fcc gold
functional: revPBE
second-order elastic constant C<sub>44</sub>: 24.29 GPa
Voigt-Reuss-Hill Poisson ratio ν<sub>VRH</sub>: 0.436
polycrystalline longitudinal elastic wave velocity v<sub>l</sub>: 2.905 km s⁻¹
v<sub>t</sub> (polycrystal): 0.979 km s⁻¹
elastic Debye temperature θ<sub>D</sub>: 125.8 K
experiment: C44 = 42.1 GPa (cubic, single crystal), Poisson's ratio = 0.42 (fcc), longitudinal speed of sound = 3.24 km/s (polycrystal, 295 K), transverse speed of sound = 1200 m/s, or 1.2 km/s (293 K, hard drawn), Debye temperature = 170 K (approximate)

rhombohedral CuZnO<sub>2</sub> (R3m)
functional: MACE-MPA-0 (machine-learned potential)
second-order elastic constant C<sub>44</sub>: 17.53 GPa
Voigt-Reuss-Hill Poisson ratio ν<sub>VRH</sub>: 0.409
polycrystalline longitudinal elastic wave velocity v<sub>l</sub>: 5.216 km s⁻¹
v<sub>t</sub> (polycrystal): 2.044 km s⁻¹
elastic Debye temperature θ<sub>D</sub>: 300.4 K